Simulation summary

* La2ZnZrO6 (R-3): MACE-MPA-0 (machine-learned potential) volume 13.7 Å³ per atom
* Li2BiNbO6 (R3), on the lattice of Li2TaNbO6: DFT-PBE calculated smallest direct gap 1.716 eV
* W2MoSi6 (C222): PET-OMAD-S+D3(BJ) (machine-learned potential) volume 12.9 Å³ per atom
* TlInSeTe (Ima2), ε_biax = -1% in the (010) plane: PET-OMAD-S (machine-learned potential) energy relative to the unstrained cell 0.990 meV/atom, mean in-plane stress, positive in tension -0.559 GPa
* Ta2O5 (Pmmn): BLYP calculated band gap 2.24 eV [observed: Ta2O5 (phase not stated): band gap = 4.0 eV]
* ZrSeTe (P-6m2): vdW-DF energy of formation -1.04 eV per atom
* Ga2AlN3 (P-3m1), at 8 gigapascals: MACE-MPA-0 (machine-learned potential) volume 9.0 Å³ per atom
* HfSiN2O (P21): MACE-MPA-0 (machine-learned potential) (remark: without LO-TO splitting) top optical phonon 809 cm⁻¹
* FeSO4 (Cmcm), on the lattice of FeSeO4: DFT-r2SCAN largest spin moment on one atom 3.346 μB [observed: unstrained FeSO4 (orthorhombic, Cmcm): ordered moment = 4.1 μB (for Fe, 4.2 K)]
* tetragonal PbTiO3 (P4mm): PET-OMat-S (machine-learned potential) volume 14.0 Å³ per atom [observed: volume = 12.68 Å³/atom (298 K, diffraction)]
* ZrSiC2 (P6_3mc): PET-OMAD-S (machine-learned potential) volume 13.2 Å³ per atom
* NaCrNbS4 (P2/m): DFT-PBE mean distance from the Nb site to its 6 nearest neighbours 2.481 Å